{"compound": "CaLa2Mg6", "space_group": "P6/mmm", "method": "r²SCAN", "theoretical E_gap [eV]": 0.00}
{"compound": "Y2AlS", "space_group": "Cmcm", "method": "r²SCAN", "theoretical E_gap [eV]": 0.00}
{"compound": "NdPuZn2Sb2O2", "space_group": "P4mm", "method": "HSE", "remark": "4f levels left out", "theoretical E_gap [eV]": 0.74}
{"compound": "C24H24N2O2", "space_group": "P-1, triclinic", "method": "HSE", "theoretical E_gap [eV]": 1.62}
{"compound": "PtNi", "space_group": "Cmcm, orthorhombic", "expt.": "Pt0.5Ni0.5 (alloy, disordered fcc, Fm-3m): band gap = 0 eV (a metal, no gap)", "method": "HSE", "theoretical E_gap [eV]": 0.00}
{"compound": "Pr2CuO4", "space_group": "Cmce", "method": "HSE", "remark": "4f levels left out", "theoretical E_gap [eV]": 3.34}
{"compound": "Cu2MgMn4P6O24", "space_group": "P1, triclinic", "method": "r2SCAN+U", "theoretical E_gap [eV]": 1.29}
{"compound": "LaCeI4", "space_group": "P2/m", "method": "HSE", "theoretical E_gap [eV]": 0.00}
{"compound": "BiAgO2", "space_group": "P21/m, monoclinic", "method": "HSE", "theoretical E_gap [eV]": 2.58}
{"compound": "K2LiTiAs2", "space_group": "Ibam", "method": "r2SCAN+rVV10", "theoretical E_gap [eV]": 0.76}
{"compound": "C10H5BrF6O3S", "space_group": "P-1, triclinic", "method": "HSE", "theoretical E_gap [eV]": 3.94}
{"compound": "ThCs2F6", "space_group": "Immm, orthorhombic", "method": "HSE", "theoretical E_gap [eV]": 8.53}
{"compound": "Sn3PbSe4", "space_group": "Cmmm, orthorhombic", "method": "HSE", "theoretical E_gap [eV]": 0.00}
{"compound": "NiGeAsO6", "space_group": "P-31c, trigonal", "method": "HSE", "theoretical E_gap [eV]": 0.00}
{"compound": "Nb5WMo4", "space_group": "P4/mmm", "method": "r²SCAN", "theoretical E_gap [eV]": 0.00}
{"compound": "KHF2", "space_group": "R-3m, rhombohedral", "method": "HSE", "theoretical E_gap [eV]": 8.73}
{"compound": "CrSiSe3", "space_group": "R-3, rhombohedral", "method": "HSE", "theoretical E_gap [eV]": 2.06}
{"compound": "MnLaO3", "space_group": "P63/mmc, hexagonal", "expt.": "MnLaO3 (Pnma): optical gap = 1.1 eV (at an unstated temperature, by optical measurements)", "method": "HSE", "theoretical E_gap [eV]": 0.97}
{"compound": "LaCu2CmO4", "space_group": "P-3m1", "method": "r²SCAN", "theoretical E_gap [eV]": 2.60}
{"compound": "KAgY2Br8", "space_group": "P2/m", "method": "HSE", "theoretical E_gap [eV]": 3.79}
{"compound": "CuPbRb2F6", "space_group": "I4/m, tetragonal", "method": "HSE", "theoretical E_gap [eV]": 3.80}
{"compound": "Yb4SrSi5O17", "space_group": "P21/m, monoclinic", "method": "r²SCAN", "theoretical E_gap [eV]": 0.92}
{"compound": "ordered Mg0.5Zn1.5PtSi", "space_group": "P3m1, trigonal", "method": "HSE", "theoretical E_gap [eV]": 0.00}
{"compound": "PuLa3O4Cl4", "space_group": "Pmm2, orthorhombic", "method": "HSE", "theoretical E_gap [eV]": 3.21}